Simulation summary

We ran MVS on Fe$_{3}$Pt (P4/mmm) and found that its net magnetic moment is 2.35 μB per atom. As measured, Fe0.75Pt0.25 (Pm-3m) has a saturation moment per atom of 2.15 μB. We ran LDA (VWN) on HfAlGe (Cmcm) (-0.75% biaxial strain in the (001) plane) and found that its density of states within about 0.2 eV of the Fermi level is 0.439 states/eV per atom.